DFT results

At the PBEsol+U level, silicon-site silver (Ag_Si) in orthorhombic ordered Ge0.5Si0.5O2 in Cmmm (1 in 4) (remark: doubtful) shows a total spin magnetic moment of the cell of 0.500 μB and a largest atomic spin magnetic moment of 0.168 μB.
At the r2SCAN+D4 level, a (110) slab of cubic CdO in F-43m (7.3 Å film) shows an ionisation energy of 5.87 eV.
At the PBE level, tungsten-site tin (Sn_W) (site 1 of 2) in orthorhombic W2VN3 in Amm2 (25% Sn) (remark: doubtful: the average over energy may be far from the value at the Fermi level itself, and can even change the other way) shows a density of states within about 0.4 eV of the Fermi energy of 0.430 states/eV per atom.
At the PBE+D3(BJ) level, the neutral sulfur vacancy (V_S) (site 2 of 4) in trigonal MoSSe in P3m1 (36-atom cell, from the pure elements) shows a formation energy E_f of 3.43 eV.
According to PBE, orthorhombic MoNbW2Ti4Si8 in Amm2 has a V/N of 15.0 Å3/atom.
At the HSE06 level, a (110) slab of tetragonal zircon VBiO4 (7.8 Å film) shows an ionisation energy of 8.44 eV.
According to MACE-MPA-0+D3(BJ) (machine-learned potential), a (001) slab of monoclinic AlScO3 in C2/m (6.4 Å film) has a surface formation energy of 1.29 J m⁻².
At the LDA level, monoclinic ordered Mg0.6Zn0.4O in C2/m shows a shortest interatomic distance d_min of 2.067 Å.
According to r2SCAN+rVV10, the (11-20) surface of ZrNbN2 in P-6m2 (9.2 Å film) (remark: doubtful: it includes the strain energy of another functional's geometry) has a surface formation energy of 2.77 J m⁻².
At the rVV10 level, hexagonal Ge2Sb2Te5 shows a length of lattice vector a of 4.351 Å and a cell parameter along the c axis of 17.35 Å. When it is measured, a = 4.22, c = 17.17 Å (HCP).
According to PBEsol+U, a (001) slab of baddeleyite-type TiO2 (9.9 Å film) (remark: doubtful: it includes the strain energy of another functional's geometry) has a surface formation energy of 1.02 J m⁻². Experimentally, TiO2 (rutile, P42/mnm) has a mean surface energy of 2.2 J/m² (calorimetry).
According to PBEsol, a (110) slab of tetragonal ordered W0.5Mo0.5Ge0.5Si1.5 in P4mm (4.6 Å film) has a surface formation energy of 2.22 J m⁻².
At the PBE level, a (11-20) slab of rhombohedral GaInO3 in R3c (7.9 Å film) shows an EA of 5.54 eV.
At the PET-MAD-S 1.6 (machine-learned potential) level, monoclinic Mo5Nb in P2/m shows a min. optical phonon freq. at Γ (imag. as negative) of 117.7 cm-1.
At the PET-OMat-S (machine-learned potential) level, a (11-20) slab of trigonal ordered Cd0.5Zn0.5S in P3m1 (3.9 Å film) shows a surface formation energy of 0.25 J m⁻².
At the PBE level, tellurium-site iodine (I_Te) (site 2 of 2) in monoclinic Ba2GeSe2Te2 in P21/m (1 in 8) (remark: doubtful: it includes the strain energy of another functional's geometry) shows a substitution energy E_sub of -0.40 eV.
At the PBE level, the (10-10) surface of CoNi2Si6 in P-3m1 (13.2 Å film) shows a mean nearest-neighbor separation of 2.302 Å, a height difference between the highest and lowest nuclei in the film of 12.03 Å and a shortest interatomic distance d_min of 2.237 Å.
According to PBEsol, a (001) slab of clinoenstatite-type MgGeO3 (10.2 Å film) has a calculated smallest valence-to-conduction band gap at the same k-point of 2.534 eV. Experiment gives bulk MgGeO3 (Pbca) an optical gap of 5.68 eV (polycrystal, 295 K, diffuse reflectance).
According to r2SCAN, a sheet of GaSe has an EA of 3.50 eV.
At the rVV10 level, a two-dimensional crystal of 3R-MoTe2 (2 layers) (remark: doubtful) shows an EA of 4.07 eV. In experiments on MoTe2 (P63/mmc), the electron affinity is 4.14 eV (film, 5.6 nm, UPS valence edge combined with the Tauc gap).
According to PBEsol+D3(BJ), NaBiF4 in R-3m has a bulk modulus K of 52 GPa.
At the PBE+D3(BJ) level, HfZrSe2Te2 in P2/m shows a bulk modulus K of 31 GPa.
At the PBE level, the neutral nitrogen vacancy (V_N) in rhombohedral NaNCO in R3m (32-atom cell) shows a mean outward relaxation of the nearest neighbours around the defect of -0.400 Å and a maximum host-atom displacement of 0.401 Å.
At the GLLB-SC level, a (11-20) slab of rhombohedral B2AsSb in R3m (7.0 Å film) shows a calculated smallest valence-to-conduction band gap at the same k-point of 1.204 eV.
At the MACE-MPA-0 (machine-learned potential) level, orthorhombic ordered Sr0.5Ca1.5AsH in Fmmm shows a formation energy per atom of -0.89 eV/atom.
According to PBEsol, antimony-site selenium (Se_Sb) (site 2 of 3) in trigonal Ga5InAs3Sb3 in P3m1 (1 in 9) (remark: doubtful: it includes the strain energy of another functional's geometry) has a substitution energy E_sub of -0.22 eV.
According to PBE, the (001) surface of Pt in Fm-3m (13.9 Å film) has a work function φ of 5.67 eV. Experimentally, Pt (Fm-3m) has a work function of 5.7 eV (approximate mid-value of reported values).
According to PBE, fluorite-type Sn2Pt has a density of states within about 0.4 eV of the Fermi energy of 0.369 states/eV per atom.
According to PBEsol, diamond-cubic Ge has a length of lattice vector a of 5.676 Å. In experiments on it, a = 5.658 Å (diamond, 298 K).
According to PET-MAD-S 1.6 (machine-learned potential), cubic ordered CuI0.25Br0.75 in P-43m has a transverse sound velocity vt of the polycrystalline aggregate of 1.478 km/s and a θD from elastic constants of 173.2 K.
According to HSE06, a neutral N vacancy (next to 1 Al and 3 Ga) in GaAl2N3 in P3m1 (24-atom cell) has a calculated max. energy gap near EF of 2.018 eV and a calculated energy of the lowest unoccupied state relative to the highest occupied state of 0.000 eV. As measured, GaAl2N3 (alloy, P63mc) has a band gap of 4.87 eV (film, optical transmittance and reflectance).
At the PBE level, the (101) surface of RhCo2Pt3 in P4/mmm (7.9 Å film) shows a surface formation energy of 2.02 J m⁻².